Crystal	Space group	Case	experiment	Functional	Enthalpy of formation [eV atom⁻¹]
orthorhombic TiNiSi	Pnma	-	-	DFT (r2SCAN)	-0.87
Hf2FeAs2	P63/mmc	-	-	DFT (r2SCAN)	-0.75
MnVLu2C3	Cm	-	-	DFT (r2SCAN)	-0.50
Ir3HoB	Pm-3m	-	-	DFT-PBEsol	-0.65
SnMn2Ge	P-6m2	-	-	DFT (r2SCAN)	-0.03
SnPbCs2	C2/c	-	-	r2SCAN+rVV10	-0.41
Mn4LaSb12	Im-3	-	-	DFT (r2SCAN)	-0.21
Cr2AuSbO4	R3	-	-	r2SCAN+U+rVV10	-1.77
VIn2Te4	P-3m1	-	-	r2SCAN+rVV10	-0.49
InCo3	P2_1/m	-	-	DFT (r2SCAN)	0.12
Sc4As2S3	P2_1/m	-	-	r2SCAN+rVV10	-1.90
Be4BP	R-3m	-	-	DFT (r2SCAN)	-0.13
CrPoI	P-3m1	-	-	r2SCAN+rVV10	-0.43
Sc3GdO6	Pbca	-	-	DFT (r2SCAN)	-3.80
In6Nb3Si	C2/m	-	-	DFT (r2SCAN)	-0.17
HfInYTe5	P2_1/m	-	-	r2SCAN+rVV10	-0.89
NbSc3N4	P6_3/mmc	-	-	DFT (r2SCAN)	-1.88
InCo2AgTe6	P2_1	-	-	r2SCAN+rVV10	-0.13
BiLiS2	Pnma	-	-	r2SCAN+rVV10	-0.84
IrScNi2MgLi5O10	C2	-	-	DFT (r2SCAN)	-1.99
Pt2VSb3	Imm2	-	-	r2SCAN+rVV10	-0.45
hexagonal YO3H3	-	-	formation enthalpy -1431 kJ/mol, or -2.119 eV/atom (hexagonal)	r2SCAN+rVV10	-2.15
Rh3BiS6	P2_12_12_1	-	-	r2SCAN+rVV10	-0.56
Zr5O3	C2	-	-	DFT (r2SCAN)	-2.19
TaGaPtTe5	P-3	-	-	r2SCAN+rVV10	-0.30
Mn2ScSi	C2	-	-	DFT (r2SCAN)	-0.40
Fe3Ni2Te3	Cmcm	-	-	DFT (r2SCAN)	0.14
Mg3IrO6	Ia-3	-	-	hybrid DFT (HSE06)	-1.85
Gd3Nb4O3	P21/m	-	-	DFT (r2SCAN)	-1.76
La2Te2O12S2	P2_1/c	-	-	r2SCAN+rVV10	-2.15
HfNi3	Pm-3m	no spin	HfNi3 (P63/mmc): formation enthalpy -200 kJ/mol, or -0.52 eV per atom	DFT (r2SCAN)	-0.47
NdTiTe3	Pnma	no spin	-	r2SCAN+rVV10	-1.23